When ZnSn₂O₅ (C2/c, no. 15) (lattice parameters set to ZnGe₂O₅ values) is calculated with GW (G0W0 from r2SCAN), the theoretical band gap is 3.7 eV.
When Fe₃Co₃Pd₂ (P4mm, no. 99) is calculated with r2SCAN meta-GGA, the magnetization M is 1.9 μB per atom.
When C₁₆H₆Cl₂N₄ (P2₁/c, no. 14) is calculated with rVV10, the lowest ω_opt(Γ) (< 0 if imaginary) is 19.54 cm-1.
We ran DFT (PBEsol) on wolframite-type NiMoO4 (P2/c) (spins parallel) and found that its largest on-site spin moment is 1.457 Bohr magnetons. As measured, NiMoO4 (C2/m) has an ordered moment of 1.62 μB (for Ni, 1.5 K, neutron powder diffraction).
We ran RPA@r2SCAN on BiTe (P63/mmc) and found that its E − E_rocksalt is 263.1 meV/atom.
We ran DFT (PBEsol) on CoMnVS₄ (Cm, no. 8) (magnetic moments in a 120° spiral) and found that its magnetization M is 0.0 μB per atom.
When Cu2SnTe3 (Cmc21) is calculated with DFT (PBEsol), the mean density of states in a window of roughly ±0.4 eV centred on E_F is 0.333 states/eV per atom.
When ordered AgSn₀.₅Ge₀.₅Te₂ (Fmm2, no. 42) is calculated with vdW-DF2, the mean atomic volume is 37 A^3/atom.
When CaMnO₂ (P4/mmm, no. 123) (lattice parameters set to CaFeO₂ values) is calculated with PBEsol+DMFT, the theoretical band gap is 0.0 eV.
We ran r2SCAN+rVV10 on NbW₃Se₅Te₃ (P3m1, no. 156) (-3% uniaxial deformation along [0001]) and found that its lattice parameter a is 3.432 Å, its cell parameter along the c axis is 26.14 Å, its calculated density is 8.855 g/cm^3, its avg. NN distance r_NN is 2.597 Å, its shortest center-to-vertex distance in the Se coordination polyhedron is 2.542 Å and its largest Se–ligand distance in the first coordination shell is 2.566 Å.
We ran PET-OMat-S (machine-learned potential) on NaPrRuH₆ (P4/nmm, no. 129) and found that its S-wave velocity of the polycrystalline material is 2.227 km/s and its Debye characteristic temperature from elastic data is 327.9 K.
When Ba₅Hg (C2/m, no. 12) is calculated with HSE06 hybrid DFT, the Debye characteristic temperature from elastic data is 109.6 K.